Simulation summary

r2SCAN+rVV10 predicts that InSbSe (space group Pnma, No. 62) has a bulk modulus of 23 GPa. DFT-r2SCAN predicts that FeGa (space group P4/mmm) has a volume of 13 Å³ per atom. When FeGa (R-3m) is measured, the volume is 13.33 Å³/atom (diffraction). spin-polarised G₀W₀@r2SCAN gives PbVO3 (space group P4mm, No. 99) (start: r²SCAN) a margin from the conduction edge up to the lowest empty d level by G0W0 from r2SCAN of 0.00 eV. DFT-r2SCAN predicts that the (10-10) surface of WZ InP has an ionization potential of 5.3 eV. In the lab, InP (phase not stated) shows an ionisation energy of 5.69 eV (photothreshold). DFT-r2SCAN predicts that SnV2O6 (space group P-31m, No. 162) has a shear modulus of 113 GPa and a Young's modulus of 291 GPa. r2SCAN, of the electrons alone, at long wavelengths gives AgInSeS (space group I212121, No. 24) a birefringence of 0.016 and a refractive index of 2.717. r2SCAN+rVV10 gives Sm3Hg8 (space group R-3m, No. 166) a mean ε2 of the transitions between bands from 800 to 2500 nm of 49.0, a mean absorption of a small sphere in water from 700 to 1350 nm of 4.1 μm² per μm³ and a mean absorption of a small sphere in water from 400 to 700 nm of 14.6 μm² per μm³. DFT-HSE06 predicts that monoclinic SiP2O7 has a calculated band gap of 8.3 eV. DFT-r2SCAN predicts that Hf4CoPt (space group I422, No. 97) has a largest atomic moment of 0.93 μB, a magnetisation of 0.00 T, a size of the spin polarisation at Fermi level of 0.00 % and a lead of parallel spins over the best other order of -5 meV per magnetic atom. DFT-r2SCAN predicts that the (210) surface of ordered Hf0.5Zr2.5Si2 (space group P4/m, No. 83) has a surface energy of 2.3 J/m². Boltzmann equation in r2SCAN, with Mg's mass set to 65.4 gives chalcopyrite MgSiAs2 (space group I-42d) (temperature: 300, mass of: Mg, mass: 65.4) a share of the lattice thermal conductivity that is tunnelling between modes at 300 K by the Boltzmann equation in r2SCAN, with one element's mass changed of 1.00 %, a share of the heat-carrying phonons' scattering that is by four-phonon collisions at 300 K by the Boltzmann equation in r2SCAN, with one element's mass changed of 8.0 %, a free path beyond which half of the heat is carried at 300 K by the Boltzmann equation in r2SCAN, with one element's mass changed of 190.1 nm, a lattice thermal conductivity along a at 300 K by the Boltzmann equation in r2SCAN, with one element's mass changed of 13.60 W/(m K), a lattice thermal conductivity along b at 300 K by the Boltzmann equation in r2SCAN, with one element's mass changed of 13.60 W/(m K) and a lattice thermal conductivity along c at 300 K by the Boltzmann equation in r2SCAN, with one element's mass changed of 12.40 W/(m K). DFT-r2SCAN gives double perovskite Sr2YSbO6 a density of 5.69 g/cm³, an energy above competing phases of -72 meV/atom and a cohesive energy of 5.67 eV/atom. DFT-r2SCAN predicts that the (001) surface of YMn2Pd9 (space group P4/mmm, No. 123) has a surface energy of 1.6 J/m². r2SCAN+U with independent particles and r2SCAN+U's gap, at long wavelengths predicts that orthorhombic Ni3(AsO4)2 has a long-wave birefringence by independent particles of 0.031 and a long-wave refractive index by independent particles of 2.02. DFT-r2SCAN gives Zn2Al2O5 (space group R3m, No. 160) a shear modulus of 64 GPa and a Young's modulus of 174 GPa. DFT-r2SCAN predicts that AgCdO2 (space group P-1, No. 2) (temperature: 300, grain: 20) has a lattice thermal conductivity in its best direction at 300 K by the Boltzmann equation in r2SCAN of 8.96 W/(m K), a mean lattice thermal conductivity with one isotope of each element at 300 K by the Boltzmann equation in r2SCAN of 6.71 W/(m K), a share of the heat-carrying phonons' scattering that is by four-phonon collisions at 300 K by the Boltzmann equation in r2SCAN of 10.8 %, a free path beyond which half of the heat is carried at 300 K by the Boltzmann equation in r2SCAN of 41.3 nm, a lattice thermal conductivity along a at 300 K by the Boltzmann equation in r2SCAN of 5.39 W/(m K) and a lattice thermal conductivity along b at 300 K by the Boltzmann equation in r2SCAN of 7.51 W/(m K). DFT-r2SCAN gives Cs2Li2GeO4 (space group P-1) a density of 4.59 g/cm³, an energy above competing phases of -23 meV/atom and a cohesive energy of 4.17 eV/atom. r2SCAN, with independent particles predicts that ordered In0.75Ga0.25As (space group P-43m, No. 215) has a film's extinction coefficient k at 193 nm of 2.68 and a film's refractive index n at 193 nm of 1.20. derived from AMSET without the carriers' screening of phonons (r2SCAN's bands fitted to HSE06's, with spin-orbit coupling), and from the phonons' Boltzmann equation (r2SCAN) gives AgCuAl2S4 (space group I-4, No. 82) (temperature: 600, bands: hse06, carriers: holes, doping: 19) a peak figure of merit with holes at 600 K for the lattice scaled from 300 K of 0.348. DFT-r2SCAN predicts that AgMg2GaS4 (space group Pmn21) has a volume of 22 Å³ per atom. r2SCAN+rVV10, with independent particles predicts that CuGe2As3 (space group Cc, No. 9) has a film's extinction coefficient k at 193 nm of 2.40, a film's refractive index n at 193 nm of 1.38 and a thickness for an optical density of 3 at 193 nm of 46 nm. r2SCAN+rVV10 gives Sr3In2P4 (space group Pnnm) an energy of formation of -1.0 eV per atom. DFT-r2SCAN predicts that A15 V3Sb (space group Pm-3n) has a volume of 15 Å³ per atom. Measurements on it find a volume of 14.71 Å³/atom (diffraction). HSE06+D3 gives Ag2InAlSe4 (space group I-4, No. 82) a calculated least direct gap of 1.70 eV, a calculated band gap with spin-orbit coupling of 1.64 eV, a density of 5.53 g/cm³ and an energy above competing phases of 0 meV/atom.